When Sr2LaNbO6 [I4/m] is calculated with PBEsol, the calculated smallest direct gap is 3.291 eV. When LN-type ZnTiO3 is calculated with RPA@r2SCAN, the energy of formation is -2.6 eV per atom. When ZnTiO3 (R-3) is measured, the formation enthalpy is -309.1 kcal/mol (298 K). We ran r2SCAN+D3(BJ) on GaAsSiTe [P3m1] (on the lattice of GaAsSiSe) and found that its mean distance to the nearest neighbour is 2.411 Å and its mean distance from the Te site to its 3 nearest neighbours is 2.559 Å. We ran r2SCAN on Pb3Si5 [R3m] and found that its lowest optical phonon at the zone centre (negative if imaginary) is 34.00 cm⁻¹. When NiAs-type NbS (+2% uniaxial strain along [1-100]) is calculated with PBEsol (remark: without LO-TO splitting), the top optical phonon is 394 cm⁻¹. When Hf3ZrC2N2 [P4mm] (on the lattice of Hf3TiC2N2) is calculated with HSE06, the density of states within about 0.2 eV of the Fermi level is 0.156 states/eV per atom. When InSbSe3 [P2_1/m] is calculated with HSEsol, the calculated band gap is 0.3 eV. Measurements on InSbSe3 (α, orthorhombic) find a band gap of 1.1 eV. We ran r2SCAN on MgGa2SiN4 [I-42m] and found that its calculated band gap is 3.3 eV. We ran rVV10 on PtPdS4 [P21/c] (on the lattice of PtPdSe4) (remark: without LO-TO splitting) and found that its top optical phonon is 360 cm⁻¹. We ran r2SCAN+D3(BJ) on VF5 [Cc] (at 1.5 GPa) (remark: doubtful: two programs disagree under rVV10) and found that its volume is 13 Å³ per atom. Experimentally, VF5 (Pnma) at ambient pressure has a volume of 14.16 Å³/atom (diffraction). When CdZn5S4Te2 [Cm] is calculated with AM05, the volume is 24 Å³ per atom. When WNb2Al9 [Fmmm] is calculated with OFR2, the density of states within about 0.4 eV of the Fermi level is 0.331 states/eV per atom. When hcp Ti (-2% uniaxial strain along [0001]) is calculated with spline MEAM (force field), the volume is 17 Å³ per atom. Experiment gives unstrained Ti (P63/mmc) a volume of 17.66 Å³/atom (diffraction). We ran PBEsol on CaScCu2Ge2 [P-3m1] (remark: without LO-TO splitting) and found that its top optical phonon is 251 cm⁻¹. When tetragonal BaO2 is calculated with PBEsol, the lowest optical phonon at the zone centre (negative if imaginary) is 162.8 cm⁻¹. When cubic AlN [F-43m] (-0.75% uniaxial strain along [111]) is calculated with HSE06, the calculated smallest direct gap is 5.571 eV. Experiment gives AlN (F-43m) a smallest direct gap of 5.93 eV (film, spectroscopic ellipsometry). We ran PBEsol on CuGe2Bi3 [Imm2] (remark: metallic, and in good metals electrons carry most of the heat; the lattice part leaves out scattering by electrons, so may be too high) and found that its lowest optical phonon at the zone centre (negative if imaginary) is 33.91 cm⁻¹, its mean lattice thermal conductivity at 300 K is 4.596 W/(m K) and its mean lattice thermal conductivity at 300 K with a single isotope of each element is 4.626 W/(m K). We ran r2SCAN on Na3HgF6 [R3] (at 12 GPa) (remark: without LO-TO splitting) and found that its top optical phonon is 475 cm⁻¹. We ran PBEsol on Ba4SiP [P4/mmm] and found that its bulk modulus is 28 GPa. When GaAlAs2 [Pmm2] (on the lattice of GaAlP2) is calculated with PBEsol (remark: without LO-TO splitting), the top optical phonon is 418 cm⁻¹. When Ba3Y4O9 [R-3] is calculated with MACE-MPA-0+D3(BJ) (machine-learned potential), the shear modulus (Hill average) is 47.72 GPa, the Young's modulus (Hill average) is 124.5 GPa, the elastic constant C11 is 183.7 GPa, the elastic constant C12 is 83.18 GPa, the elastic constant C13 is 57.01 GPa and the elastic constant C33 is 195.6 GPa. We ran rVV10 on 1T-NbSe2 and found that its volume is 23 Å³ per atom. As measured, NbSe2 (P-6m2) has a volume of 22.24 Å³/atom (diffraction). When Nb2Pt [P4/nmm] is calculated with PBEsol, the density of states within about 0.4 eV of the Fermi level is 0.807 states/eV per atom. When NaLiH2 [P4/mmm] is calculated with HSE06@PBE, the calculated band gap is 4.7 eV. When α-NaFeO2-type SrHfN2 is calculated with r2SCAN, the lowest optical phonon at the zone centre (negative if imaginary) is 89.85 cm⁻¹. We ran vdW-DF-cx on beta-Al2TiO5 (+1.5% biaxial strain in the (100) plane) and found that its calculated band gap is 3.1 eV. When LaScMo10 [I4/mmm] is calculated with SOGGA, the density of states within about 0.4 eV of the Fermi level is 0.721 states/eV per atom and the energy of mixing from ScMo5 and LaMo5 in the P4/mmm structure is 1.878 meV/atom. We ran r2SCAN on In7P6As [R3m] and found that its volume is 26 Å³ per atom. We ran PET-OMAD-S (machine-learned potential) on HgCd2S3 [I-4m2] and found that its elastic constant C44 is 24.30 GPa, its Poisson's ratio (Hill average) is 0.378, its longitudinal speed of sound in a polycrystal is 3.739 km/s, its transverse speed of sound in a polycrystal is 1.657 km/s and its elastic Debye temperature is 190.6 K. We ran PET-OMat-S (machine-learned potential) on GdSH [P6_3/mmc] (remark: without LO-TO splitting) and found that its top optical phonon is 1099 cm⁻¹. When Ca2Cd3Se4Te [Cm] (+2.25% uniaxial strain along [100], other dimensions held) is calculated with HSE06, the mean distance to the nearest neighbour is 2.833 Å, the shortest distance from Cd to its first shell of neighbours is 2.738 Å and the longest distance from Cd to its first shell of neighbours is 3.143 Å. When AgIn5S8 [P-42m] is calculated with mTASK, the mean electron mass is 0.32 electron masses. In experiments on AgIn5S8 (alloy, Fd-3m), the electron mass is 0.2 m_e (fit to temperature-dependent Hall data).